Computed values

Experiment gives SnSe (orthorhombic (GeS-type, Pnma)) an electron affinity of 4.03 eV ((100) face, photoemission plus optical absorption). At the r²SCAN+rVV10 level, a freestanding sheet of α-SnSe (Pnma, #62) (1-layer-thick film) shows an EA of 3.26 eV.

According to DFT-PBE, a monoclinic RbSO2F(001) slab (P2_1/m, #11) (6.8 Å thin film) (remark: doubtful: it includes the strain energy of another functional's geometry) has a specific surface energy of 0.18 J/m2.

According to DFT-PBEsol, A15 Mo3Ir has a density of states within about 0.4 eV of the Fermi energy of 1.075 states/eV per atom.

According to DFT-PBE, orthorhombic Y4HfZrO10 (Amm2, #38) has a formation energy from the elements of -3.58 eV/atom.